First-principles data

1. Ga$_7$Te$_{10}$ (#155): r²SCAN and r²SCAN+rVV10 ε(0) 11.8
2. Pr$_3$Si$_2$S$_8$I (#15): DFT (r2SCAN) ε(0) 12.8
3. Ag$_2$NiF$_4$ (#55): r²SCAN+U and HSE06 ε(0) 8.4
4. RhS$_2$O$_6$F$_2$ (#2): r²SCAN+rVV10 and HSE06 ε(0) 3.9
5. BeAlSiO$_4$(OH) (#14): DFT (r2SCAN) ε(0) 6.5; vs observed: static permittivity 6.64 (a mean over directions, by parallel-plate capacitance, on a single crystal)
6. Bi4SnTe7 (P-3m1): r²SCAN and r²SCAN+rVV10 ε(0) 105.0
7. Ca(AsF$_6$)$_2$ (#122): DFT (r2SCAN) ε(0) 3.8
8. soda niter (NaNO$_3$): DFT (r2SCAN) ε(0) 5.3; vs observed: static permittivity 5.2 (293 K)
9. BaCoO2 (P3121): r²SCAN+U and HSE06 ε(0) 13.1
10. SrSO$_3$ (#11): DFT (r2SCAN) ε(0) 8.5
11. Ca$_2$MnSbO$_6$ (#2): r²SCAN+U and HSE06 ε(0) 15.9
12. NaMnAsO$_4$ (#62): r²SCAN+U and HSE06 ε(0) 7.4
13. α-LiFeO2-type LiInO$_2$: DFT (r2SCAN) ε(0) 21.8
14. AlGeTe (#166): r²SCAN and r²SCAN+rVV10 ε(0) 10.2
15. AgCu$_2$TaS$_4$ (#111): DFT (r2SCAN) ε(0) 5.7
16. CaLa2FeO6 (C2/m): r²SCAN+U and HSE06 ε(0) 45.9
17. Zn(NO$_3$)$_2$·2H$_2$O (#14): r²SCAN and r²SCAN+rVV10 ε(0) 5.8
18. quadruple perovskite CaCu3Mn4O12 (Im-3): PBEsol+U ε(0) 30.1
19. Na$_3$SbO$_3$ (#217): DFT (r2SCAN) ε(0) 6.5
20. clinocervantite (SbO$_2$): DFT (r2SCAN) ε(0) 19.5; vs observed: SbO2 (cervantite, Pna21): static permittivity 10.1 (at 1.75-2 MHz)
21. CdSc$_2$Se$_4$ (#227): r²SCAN and r²SCAN+rVV10 ε(0) 15.5
22. Ca$_2$GaVO$_6$ (#14): DFT (r2SCAN) ε(0) 61.9
23. ordered W$_{0.75}$Mo$_{0.25}$Te$_2$ (#187): r²SCAN and r²SCAN+rVV10 ε(0) 15.5
24. Lu(SeO3)Cl (Pnma): DFT (r2SCAN) ε(0) 8.4
25. BiTeO$_4$ (#9): DFT (r2SCAN) ε(0) 34.3; vs observed: BiTeO4 (phase not stated): static permittivity 39 (ceramic, microwave frequency, sintered in oxygen)
26. Ba$_4$PtTi$_2$O$_{10}$ (#64): DFT (r2SCAN) ε(0) 25.1
27. AgP$_2$O$_6$ (#63): r²SCAN and HSE06 ε(0) 8.0
28. Mg3Se2S (Immm): DFT (r2SCAN) ε(0) 17.2
29. KW$_3$Cl$_9$ (#162): r²SCAN+U and PBEsol+U ε(0) 6.2
30. SrCoAsO$_6$ (#149): r²SCAN+U and HSE06 ε(0) 13.7
31. NaPrO2 (I41/amd): DFT (r2SCAN) ε(0) 18.1
32. Co(AsF$_3$)$_2$(AsF$_6$)$_2$ (#14): r²SCAN+U+rVV10 and HSE06 ε(0) 4.6